DFT results

crystal & symmetry & system & method & remark & calculated band gap [eV] & measured \\
\hline
BaSrPt2Si2 & P-6m2 & - & PBEsol & - & 0.00 & - \\
Ti3NbCoAl5 & No. 99 & ε_[001] = -1%, uniaxial & r²SCAN-L & - & 0.00 & - \\
MoMnCu6 & No. 187 & lattice fixed to that of MoMnCo6 & r²SCAN+rVV10 & - & 0.00 & - \\
Zr4CuZnGa2 & R-3m & - & vdW-DF3-opt1 & - & 0.00 & - \\
CrPTe3 & No. 12 & - & HSE06 & - & 0.00 & - \\
lead zinc tungstate (Pb2ZnWO6) & No. 87 & - & HSE06 & - & 3.47 & - \\
Ca2BiScS5 & Cmc21 & at 6 GPa & PBEsol & - & 1.76 & - \\
Hf2TiSe4Te2 & C2/m & - & HSE06+D3(BJ) & - & 0.00 & - \\
gold trichloride (AuCl3) & No. 14 & - & GW (G0W0@r²SCAN) & - & 2.92 & - \\
Hf3Pd4Si4 & No. 71 & - & rVV10 & - & 0.00 & - \\
Co3AgCu3 & No. 44 & - & PBEsol & - & 0.00 & - \\
CaGe2S3 & No. 139 & lattice fixed to that of CaSn2S3 & HSE06 & - & 1.38 & - \\
La3Tl & No. 221 & - & HSE06 & - & 0.00 & band gap 0 eV (L1_2, AuCu3 type, a metal, no gap) \\
Nb3WPt8 & No. 71 & - & LAK & - & 0.00 & - \\
Li3TaNb2Co3Al3 & No. 1 & - & HSE06 & - & 0.58 & - \\
PbTi3O7 & No. 11 & - & GFN1-xTB (tight binding) & - & 1.47 & - \\
Hf2WS2Se4 & No. 156 & ε_[1-100] = +2.4%, uniaxial & r²SCAN+rVV10 & - & 0.00 & - \\
NaSbS2 & C2/m & +3% biaxial strain in the (001) plane & HSE06@PBE & - & 0.87 & NaSbS2 (C2/c): optical gap 1.73 eV (at room temperature, by diffuse reflectance, on a powder) \\
indium vanadate (InVO4) & No. 88 & lattice fixed to that of ScVO4 & DD-RSH-CAM & - & 4.18 & - \\
NbPt3S8 & No. 164 & - & HSE06+D3(BJ) & - & 0.00 & - \\
TiAu6Zn & P4/mmm & - & HSE06 & doubtful: it relaxed to a cell whose proportions differ from the given one's by over 8% & 0.00 & - \\
CoPdGeSi3 & No. 160 & lattice fixed to that of CoNiGeSi3 & HSE12+SOC & - & 0.00 & - \\
TiPt2Se5Te & No. 8 & - & HSE06 & - & 0.59 & - \\
Mg3MnO4 & No. 65 & - & LDA & - & 1.35 & - \\
Mo3Mg & No. 223 & lattice fixed to that of Mo3Zn & HISS & - & 0.00 & - \\
MoAg & Pmma & on the lattice of MoPt & TM & - & 0.00 & - \\
Fe2CoAl2Ga2 & No. 69 & -3% equibiaxial strain in (001) & HSE06 & - & 0.00 & - \\
V2Ta3Nb2C7 & No. 160 & ε_[0001] = +0.8%, uniaxial & r²SCAN & - & 0.00 & - \\
Ga6NP4As & No. 156 & external pressure of 2.5 GPa & sX-LDA & - & 0.00 & - \\
Cs4RbKP2 & P-62m & - & HSE06 & - & 0.59 & - \\
Bi2Sb4SeTe8 & P3m1 & +6.75% shear strain between [1-100] and [11-20] & HSE06+D3 & - & 0.31 & - \\
CaTe2O5 & No. 15 & - & HSE06 & - & 3.93 & - \\